Simulation summary

[r²SCAN] PdZr2Se4 [Pm]: mean atomic volume = 23.8 Å³ per atom
[r2SCAN+rVV10] Li2SrSnS4 [I-42m]: mean atomic volume = 22.0 Å³ per atom; vs measured: volume = 21.94 Å³/atom (296 K, diffraction)
[r2SCAN+rVV10] TlPd2Se3 [R-3m]: mean atomic volume = 23.3 Å³ per atom
[r2SCAN+rVV10] CaPb3Br8 [R-3m]: mean atomic volume = 34.4 Å³ per atom